DFT results

PBE+D3(BJ) run on Janus SSeSn (P3m1) (remark: without LO-TO splitting) finished: highest zone-center phonon = 307 cm-1
GGA-PBEsol run on ordered In0.75Al0.25P (P-4m2) (remark: without LO-TO splitting) finished: highest zone-center phonon = 406 cm-1
GFN1-xTB (tight binding) run on rock-salt vanadium(IV) carbide, under biaxial strain of +0.8% in the (001) plane (remark: without LO-TO splitting) finished: highest zone-center phonon = 449 cm-1
GGA-PBEsol run on carbon, atomically thin sheet, +2.4% equibiaxial in-plane strain (remark: without LO-TO splitting) finished: highest zone-center phonon = 1444 cm-1
PET-OMAD-S (machine-learned potential) run on niobium monophosphide (P-6m2), under biaxial strain of -0.75% in the (10-10) plane (remark: without LO-TO splitting) finished: highest zone-center phonon = 370 cm-1 [experiment: unstrained NbP (non-centrosymmetric body-centred tetragonal (NbAs type), I41md): highest zone-centre phonon = 389.2 cm⁻¹ (single crystal, 300 K, polarized micro-Raman)]
optB88-vdW run on GaSb2 (Pa-3) (remark: without LO-TO splitting) finished: highest zone-center phonon = 194 cm-1
r²SCAN run on ordered In0.25Ga0.25Al0.5Sb (P-4m2) (remark: without LO-TO splitting) finished: highest zone-center phonon = 330 cm-1
rev-vdW-DF2 run on B2NSb (P-6m2) (remark: without LO-TO splitting) finished: highest zone-center phonon = 1025 cm-1
MACE-MPA-0 (machine-learned potential) run on ordered WGe0.5Si0.5O4 (Cmm2) (remark: without LO-TO splitting) finished: highest zone-center phonon = 730 cm-1
PET-OMAD-S (machine-learned potential) run on ordered In0.5Sc0.5N (P3m1) (remark: without LO-TO splitting) finished: highest zone-center phonon = 574 cm-1
PBE+D3(BJ) run on 1T-hafnium(IV) selenide, under biaxial strain of -0.5% in the (0001) plane (remark: without LO-TO splitting) finished: highest zone-center phonon = 221 cm-1
MACE-MPA-0 (machine-learned potential) run on MoAg (Cmmm), +1.2% uniaxial strain along [100] (remark: without LO-TO splitting) finished: highest zone-center phonon = 174 cm-1
PBE+D3(BJ) run on wurtzite cadmium monosulfide (P63mc), +6.75% shear, axes [11-20] and [0001] (remark: without LO-TO splitting) finished: highest zone-center phonon = 291 cm-1 [experiment: CdS (F-43m): highest zone-centre phonon = 246 cm⁻¹ (film, 4.1 nm, 100 K, in situ resonant Raman)]
revTPSS run on L10 PdPt (remark: without LO-TO splitting) finished: highest zone-center phonon = 221 cm-1
revPBE run on GeTi (F-43m), in the SnGe lattice (remark: without LO-TO splitting) finished: highest zone-center phonon = 180 cm-1
Stillinger-Weber (force field) run on ordered W0.5Mo0.5SSe, atomically thin sheet (remark: without LO-TO splitting) finished: highest zone-center phonon = 487 cm-1
SevenNet-l3i5 (machine-learned potential) run on LuP2Pd4 (P42/mnm) (remark: without LO-TO splitting) finished: highest zone-center phonon = 335 cm-1
MACE-MPA-0 (machine-learned potential) run on CrInO3 (Pna21) (remark: without LO-TO splitting) finished: highest zone-center phonon = 673 cm-1
SevenNet-l3i5 (machine-learned potential) run on Fe4SnGe7 (Amm2) (remark: without LO-TO splitting) finished: highest zone-center phonon = 258 cm-1
PET-MAD-S 1.6 (machine-learned potential) run on NbMo3N4 (C2/m) (remark: without LO-TO splitting) finished: highest zone-center phonon = 560 cm-1
DFT-LDA run on titanium monosilicide (Cmmm) (remark: without LO-TO splitting) finished: highest zone-center phonon = 375 cm-1
PET-OMAD-S (machine-learned potential) run on ordered Cd0.5Zn0.5O (P3m1), under biaxial strain of -0.75% in the (0001) plane (remark: without LO-TO splitting) finished: highest zone-center phonon = 538 cm-1
GGA-PBEsol run on VPtSi (F-43m) (remark: without LO-TO splitting) finished: highest zone-center phonon = 291 cm-1
PET-OMat-S (machine-learned potential) run on ordered Mg0.25Hg0.75S0.75Se0.25 (R3m) (remark: without LO-TO splitting) finished: highest zone-center phonon = 330 cm-1
GFN1-xTB (tight binding) run on ordered Ga0.875Al0.125As0.75Sb0.25 (Pm) (remark: without LO-TO splitting) finished: highest zone-center phonon = 347 cm-1
GGA-PBE run on CsCl-type caesium auride, -2% strain applied along the [110] axis (remark: without LO-TO splitting) finished: highest zone-center phonon = 51 cm-1
GGA-PBEsol run on Al2BGaN4 (P3m1) (remark: without LO-TO splitting) finished: highest zone-center phonon = 1093 cm-1
SevenNet-0 (machine-learned potential) run on Ba2SnRuO6 (P4/mmm) (remark: without LO-TO splitting) finished: highest zone-center phonon = 620 cm-1
GGA-PBE run on RbAu3Se2 (P-3m1) (remark: without LO-TO splitting) finished: highest zone-center phonon = 234 cm-1
SevenNet-0 (machine-learned potential) run on CsNbSe3 (Pm-3m) (remark: without LO-TO splitting) finished: highest zone-center phonon = 115 cm-1
GGA-PBE run on SnSi4C5 (I-4m2) (remark: without LO-TO splitting) finished: highest zone-center phonon = 861 cm-1
PET-MAD-S 1.6 (machine-learned potential) run on wurtzite gallium mononitride (remark: without LO-TO splitting) finished: highest zone-center phonon = 682 cm-1 [experiment: highest zone-centre phonon = 692 cm⁻¹ (300 K, inelastic x-ray scattering)]